CsNaNbCl6 (space group P-31c) was studied in r2SCAN+rVV10 shifted to the HSE06 gap, where its computed optical absorption onset relative to E$_{g}$ equals 0.12 eV, its photon energy at which the direct absorption coefficient reaches 10 μm⁻¹ equals 4.57 eV, its direct optical absorption coefficient α at λ = 589 nm equals 0.00 per μm and its theoretical maximum power conversion efficiency of a 0.5 μm thick solar cell from direct absorption equals 7.5 %.

Ni$_{8}$As$_{2}$P (space group C2/m, monoclinic) was studied in r²SCAN, where its main component V$_{zz}$ of the EFG tensor at As equals 2.09 ×10²¹ V/m², its asymmetry parameter of the electric field gradient at As equals 0.86, its As NQCC (absolute value) equals 15.7 MHz, its frequency of the uppermost As NQR line equals 8.76 MHz, its main component V$_{zz}$ of the EFG tensor at P equals 2.62 ×10²¹ V/m² and its asymmetry parameter of the electric field gradient at P equals 0.77.

La$_{3}$Ni$_{4}$Si$_{2}$ (lanthanum nickel silicide) (space group C2/m, monoclinic) was studied in r²SCAN, where its volume equals 19.6 A^3/atom.

CsPbYI6 (space group P312) was studied in r2SCAN+rVV10, where its m$_{h}$ (∥ ab) equals 3.5 m₀ and its hole eff. mass (c direction) equals 5.2 m₀.

Within r²SCAN, Li$_{2}$Np$_{2}$VS$_{6}$ (lithium neptunium vanadium sulfide) (space group C2/m, monoclinic) is found to have an electron mass parallel to the b-axis of 6.6 m₀ and a conduction-band effective mass at 2° from the a axis of 7.6 m₀.

La$_{5}$Cu$_{6}$O$_{4}$S$_{7}$ (space group Imma, orthorhombic) was studied in r²SCAN, where its E$_{f}$ equals -1.98 eV per atom.

Within r2SCAN+SOC, NaLiScCl5 (space group C2/c) is found to have a spin-orbit-induced spin splitting in the valence band of 0.00 meV, a spin-splitting parameter α of the valence band of 0.00 eV Å, a spin splitting of the conduction band of 0.00 meV and a linear spin-splitting coefficient of the conduction band of 0.00 eV Å.

Within r²SCAN, LaZr$_{4}$N$_{6}$ (lanthanum zirconium nitride) (space group Cmcm, orthorhombic) is found to have an Im ε$_{inter}$ at ħω = 3 eV of 4.3 and an Im ε$_{inter}$ at ħω = 5 eV of 8.6.

Bi$_{3}$IrS$_{6}$ (bismuth iridium sulfide) (space group P2$_{1}$/m, monoclinic) was studied in r2SCAN+rVV10 shifted to the HSE06 gap, where its refractive index at 589 nm in a direction 24° from the a axis equals 3.51, its principal refractive index at 589 nm (axis inclined 11° to c) equals 3.81 and its b-axis refractive index at 589 nm equals 4.04.

Within r²SCAN, Ca5Sn3H (space group I4/mcm) is found to have a plasma frequency of 1.59 eV, a √⟨v_F²⟩ of 2.00 ×10⁵ m/s, a ρ$_{0}$ × λ of 43.4 ×10⁻¹⁶ Ω m², a minimum plasma frequency of 1.29 eV, a maximum plasma frequency of 2.06 eV and a product of bulk resistivity and mean free path (ρ$_{0λ}$) along the optimal axis of 27.7 ×10⁻¹⁶ Ω m².

intermetallic Ni$_{2}$Zn (space group P-3m1, trigonal) was studied in r²SCAN, where its E$_{f}$ equals -0.12 eV per atom.

Within r²SCAN, ThRhSi$_{3}$ (thorium rhodium silicide) (space group I4mm, tetragonal) is found to have a bulk elastic modulus of 140 GPa.

Within r²SCAN, cubic PdSe$_{2}$ is found to have a mean Pd Bader volume of 17.2 Å³ and a mean Se Bader volume of 21.7 Å³.

C40 TaSi2 (space group P6222) was studied in r²SCAN, where its bulk elastic modulus equals 196 GPa. When TaSi2 (P6222) is measured, the bulk modulus is 192.5 GPa (295 K, resonant ultrasound spectroscopy).

Within r²SCAN, Cu$_{2}$InRuO$_{6}$ (copper indium ruthenium oxide) (space group P-1, triclinic) is found to have an elastic stiffness constant C$_{24}$ of -11.3 GPa, an elastic stiffness constant C$_{25}$ of -15.9 GPa, an elastic stiffness constant C$_{26}$ of -12.3 GPa, an elastic stiffness constant C$_{34}$ of -6.2 GPa, an elastic stiffness constant C$_{35}$ of -16.3 GPa and an elastic stiffness constant C$_{36}$ of -18.2 GPa.

Within r²SCAN, Mg2Ag8Ga (space group C2/m) is found to have a mean net atomic charge of Mg from Bader analysis of 1.55 e, a mean net atomic charge of Ag from Bader analysis of -0.42 e and a mean net atomic charge of Ga from Bader analysis of 0.26 e.

Within r²SCAN, CuCoS$_{2}$ (copper cobalt sulfide) (space group R-3m, rhombohedral) is found to have a Pugh ratio (K/G) of 2.85, a longitudinal acoustic velocity of 5.75 km/s, a transverse elastic wave velocity v$_{t}$ of 2.81 km/s, a Debye sound velocity v$_{D}$ of 3.16 km/s, a T$_{D}$ of 373 K and a κ$_{ph}$,min of 0.99 W m⁻¹ K⁻¹.

KNaIrCl$_{6}$ (potassium sodium iridium chloride) (space group P-31c, trigonal) was studied in HSE06, where its maximum absolute site-projected moment within Ir spheres equals 0.61 Bohr magnetons.

Ru4Al3Si (space group P4/mmm) was studied in r²SCAN, where its Im ε$_{inter}$ at ħω = 3 eV equals 11 and its Im ε$_{inter}$ at ħω = 5 eV equals 6.8.

Sc3NiIr2Al3 (space group P-62m) was studied in r²SCAN, where its width of the hyperbolic frequency range equals 0.00 eV and its mean imaginary part of the interband dielectric function from 800 to 2500 nm equals 43.

Within r²SCAN, CrFe2Pd6 (space group Fmmm) is found to have a net magnetic moment μ of 0.50 Bohr magnetons per atom.

Na3UI2Br6 (space group C2/m) was studied in HSE06, where its computed energy band gap equals 1.56 eV.

Within r²SCAN, intermetallic Y$_{2}$Pd$_{3}$Al$_{5}$ (space group Cmc2$_{1}$, orthorhombic) is found to have a volume of 18.1 A^3/atom.

Within HSE06, K3Pr2AcO6 (space group C2/m) (remark: 4f levels left out) is found to have a computed minimum direct band gap of 5.04 eV, a computed E$_{g}$ (with SOC) of 4.89 eV and a computed lowest direct energy gap with spin–orbit effects of 4.89 eV.